Computed values

half-Heusler TiCoSb was studied in r²SCAN0, where its magnetization M equals 0.0 Bohr magnetons per atom. Within revTPSS, WB4 (P6_3/mmc, No. 194) is found to have a mean atomic volume of 8 Å³/atom. Within PET-OMATPES (a learned potential that was trained on r²SCAN), at its own relaxed structure and not DFT's, rock-salt RbH is found to have an enthalpy of formation of -0.3 eV/atom. When it is measured, the formation enthalpy is -52.3 kJ/mol (powder, tabulated standard enthalpy of formation). A15 Nb3Au was studied in rVV10, where its length of lattice vector a equals 5.279 angstrom. When Nb3Au (Pm-3n) is measured, a = 5.203 Å. LaSbS2Br2 (P2_1/c, No. 14) was studied in r²SCAN, corrected for spin-orbit coupling, where its enthalpy of formation equals -1.5 eV/atom. Within rev-vdW-DF2, KTP-type RbTiO(PO4) is found to have a mean atomic volume of 14 Å³/atom. Experiment gives RbTiO(PO4) (Pna21) a volume of 14.00 Å³/atom (diffraction). CrF3 (R-3c, No. 167) was studied in BLYP (remark: in its own antiferromagnetic order), where its magnetization M equals 0.0 Bohr magnetons per atom. Within revPBE, CdCl2-type CoCl2 (remark: it relaxed far from the starting structure) is found to have a mean atomic volume of 30 Å³/atom. Measurements on it find a volume of 21.09 Å³/atom (diffraction). vaesite (NiS2) was studied in vdW-DF2, where its site-resolved spin magnetic moment of Ni equals 1.04 Bohr magnetons. In the lab, it shows an ordered moment of 1.17 μB (for Ni). Within PBEsol, Li2EuGeS4 (I-42m, No. 121) is found to have a length of lattice vector a of 6.491 angstrom and a unit-cell parameter c of 7.467 angstrom. Measurements on Li2EuGeS4 (I-42m) find a = 6.545, c = 7.696 Å. BaSnS2 (P2_1/c, No. 14) was studied in r²SCANh, where its enthalpy of formation equals -1.5 eV/atom. Within rVV10, rhodochrosite (MnCO3) (R-3c) is found to have a B0 of 106 GPa. In experiments on it, the bulk modulus is 107 GPa.